Calculated properties

revPBE run on 211 MAX phase Ti2AlC finished: energy of formation = -0.70 eV/atom
revTPSS, Reuss's bound, as under hydrostatic pressure run on calcite-type iron carbonate finished: bulk modulus = 114 GPa; vs measured: bulk modulus = 120 GPa (siderite, 298 K)
r2SCAN0 run on EuSe2 (europium diselenide) (space group I4/mcm) finished: calculated band gap = 2.10 eV
PBE0 run on chalcopyrite copper gallium telluride, r2SCAN+rVV10 optimized structure finished: calculated least direct gap = 1.99 eV; vs measured: band gap = 1.23 eV (chalcopyrite)
B3LYP run on BaDy2CuO5 (space group Pnma) finished: lattice constant a = 12.261 Å, lattice constant b = 5.707 Å, lattice constant c = 7.273 Å; vs measured: a = 12.206, b = 5.673, c = 7.136 Å (diffraction, on the paper's own axes)
PBE+D3 run on 1T-titanium diselenide (space group P-3m1) finished: lattice constant a = 3.481 Å, lattice constant c = 5.870 Å; vs measured: a = 3.535, c = 6.004 Å (octahedral)
G0W0 from r2SCAN run on cubic vacancy-ordered double perovskite rubidium hexaiodotellurate, r2SCAN+rVV10 optimized structure finished: calculated least direct gap = 2.75 eV
MACE-MPA-0 (a learned potential that was trained on PBE), at its own relaxed structure and not DFT's run on ScCl3 (scandium chloride) (space group R-3) finished: energy of formation = -2.12 eV/atom; vs measured: formation enthalpy = -922 kJ/mol (298 K)
PBE run on Pb4(BO3)2(SO4) (space group P21/c) finished: volume = 15.6 Å³/atom; vs measured: volume = 14.55 Å³/atom (294 K, diffraction)
LDA run on GdSi (gadolinium monosilicide) (space group Pnma) (remark: in its own antiferromagnetic order) finished: net moment = 0.00 μB/atom; vs measured: saturation moment per atom = 3.65 μB (single crystal, in a saturating field, 4.2 K, pulsed-field magnetization up to 40 T)
vdW-DF3-opt2 run on LiSn2As2 (space group R-3m) finished: lattice constant a = 4.016 Å, lattice constant c = 25.261 Å
BEEF-vdW run on CsBi3Se5 (space group Pnma) finished: lattice constant a = 23.330 Å, lattice constant b = 4.255 Å, lattice constant c = 12.705 Å; vs measured: a = 22.74, b = 4.171, c = 12.472 Å (293 K, diffraction, on the paper's own axes)